DFT results

At the r2SCAN+rVV10 level, Hg2TeO5 (Pna21) shows an atomic volume of 13.4 Å³/atom. Experimentally, Hg2TeO5 (Pna21) has a volume of 13.42 Å³/atom (diffraction). According to DFT (r2SCAN), Rb2V3O8 (P4bm) has an atomic volume of 17.1 Å³/atom. According to optB86b-vdW, Bi3Se4Br (C2/m, No. 12) has an atomic volume of 28.8 Å³/atom. According to DFT (r2SCAN), PtAg3 (Pmmm, No. 47) has an atomic volume of 16.6 Å³/atom. At the DFT (r2SCAN) level, Ba3Pt2Zn2As4 (C2/m, No. 12) shows an atomic volume of 24.4 Å³/atom. According to DFT (r2SCAN), LiBa3Ir2O9 (P63/mmc) has an atomic volume of 13.8 Å³/atom. In the lab, it shows a volume of 13.80 Å³/atom (diffraction). At the hybrid DFT (HSE06) level, Na4Sr2SiAs4 (Cc, No. 9) shows an atomic volume of 26.6 Å³/atom. At the DFT (r2SCAN) level, YZnGa (P6_3/mmc, No. 194) shows an atomic volume of 20.1 Å³/atom.